DFT (PBEsol) predicts that TiIr₆Rh (Fm3̄m) has a bulk modulus K of 346 GPa.
RPA@r²SCAN gives Co₂AlGe₂ (P3̄m1) a formation enthalpy of -0.21 eV/atom.
r2SCAN meta-GGA gives CaCuGe (P6̄m2) a V/N of 19.6 Å³/atom. When CaCuGe (Pna21) is measured, the volume is 19.46 Å³/atom (diffraction).
DFT (PBEsol) predicts that SrPbS₂ (P4/mmm) has a Debye temperature derived from elastic moduli of 261.3 K.
r²SCAN+D4 gives MgZnCd₅O₇ (Cm) a V/N of 14.7 Å³/atom.
DFT (PBEsol) gives GeSi₂ (P3̄m1) a V/N of 20.8 Å³/atom.
r2SCAN meta-GGA gives SrYSi₄ (I4̄m2) (at the lattice parameters of SrYAl₄) an average nearest-neighbor distance of 2.703 Å and a mean distance between the silicon site and the 3 closest atoms of 2.540 Å.
PBEsol+D3(BJ) predicts that KBaP (F4̄3m) has a bulk modulus K of 29 GPa.
DFT (PBEsol) gives ZrTiSi (P6̄2m) a mean density of states in a window of roughly ±0.2 eV centred on EF of 0.665 states/eV per atom, a Hill shear modulus of 88.11 GPa, an E_VRH of 220.2 GPa, a C11 of 266.0 GPa, a C12 of 76.87 GPa and a C13 of 108.9 GPa.
r²SCAN+rVV10 gives SrNbNiAs2 (I-4m2) a mean density of states in a window of roughly ±0.2 eV centred on EF of 0.737 states/eV per atom.
HSE03 predicts that KMnF₂Cl₂ (P4/mmm) has a theoretical Eg of 0.00 eV.
r²SCAN+D3(BJ) predicts that InSiS₃ (P3̄1m) (-0.5% isotropic strain within the (0001) plane) (remark: without LO-TO splitting) has a highest Γ-point phonon frequency of 592 1/cm.
DFT (PBEsol) gives Ag2PtCuAl2 (C2) (remark: doubtful: the cells may differ in a second way, such as a distortion that only some of them made, so their differences needn't come from the stated change) a ρ(300 K) of 16.6 micro-ohm cm.
SG4 predicts that Ta₃Mo₃Pt₂ (R32) has a V/N of 16.1 Å³/atom.
r²SCAN+rVV10+SOC predicts that CdSnZn₂Te₄ (I4̄) has a V/N of 33.4 Å³/atom.
r2SCAN meta-GGA predicts that TiSi₃C₄ (Cm) has a CBM effective mass of 0.57 m_e.
HSE06 hybrid DFT gives SrPtO₃ (Imma) a theoretical Eg of 1.40 eV.
PET-OMAD-S (machine-learned potential) predicts that MgCdZn₂TeS₃ (Cm) has a polycrystalline transverse sound velocity of 2.235 km s⁻¹ and a Debye temperature derived from elastic moduli of 260.8 K.
r²SCAN+D3(BJ) gives Cd₅Se₂Te₃ (R3m) a theoretical lowest direct band-gap energy E_dir of 0.654 eV.
PET-OMat-S (machine-learned potential) gives PtNi₂Ge₃ (P4/mmm) a formation enthalpy of -0.07 eV/atom.
optB88-vdW gives Sc2InY2N5 (C2/m) a CBM effective mass of 0.36 m_e.
rVV10 predicts that Sn₂SiGeSe₆ (P2₁) has a V/N of 28.2 Å³/atom.
MS-B86bl gives Sr₂Zn₂Al (Immm) a formation enthalpy of -0.19 eV/atom.
r2SCAN meta-GGA gives CsNaAsH (P3m1) a unit-cell parameter a of 5.225 Å, a lattice constant c of 4.944 Å, a density of 3.294 g/cm3 and an average nearest-neighbor distance of 2.316 Å.
DFT (PBEsol) gives CdZn₃S₂Te₂ (Pm) a CBM effective mass of 0.10 m_e.
DD-PBE0 gives InGa₃Te₃S (P3m1) (2 GPa) a theoretical Eg of 0.93 eV.
HSE06 hybrid DFT gives RuAu3 (Pm-3m) (remark: without LO-TO splitting) a highest Γ-point phonon frequency of 168 1/cm.
DFT (PBEsol) gives hexagonal NiTe a bulk modulus K of 119 GPa. Experimentally, it has a bulk modulus of 103 GPa.
HSE06 hybrid DFT gives tetragonal KNbO₃ (under uniaxial strain of +1% in the [001] direction) (remark: without LO-TO splitting) a highest Γ-point phonon frequency of 681 1/cm. In experiments on unstrained KNbO3 (orthorhombic perovskite, Amm2), the highest zone-centre phonon is 600 cm⁻¹ (ceramic, 300 K, Raman).
vdW-DF3-opt2 predicts that Sr2MgBN3 (P4/mmm) has a lowest ω_opt(Γ) (< 0 if imaginary) of -193.5 1/cm.
vdW-DF2 predicts that Al₅AsSb₄ (R3m) has a CBM effective mass of 0.12 m_e.
DFT (PBEsol) predicts that CsAgO₂ (C2/c) (remark: without LO-TO splitting) has a highest Γ-point phonon frequency of 586 1/cm.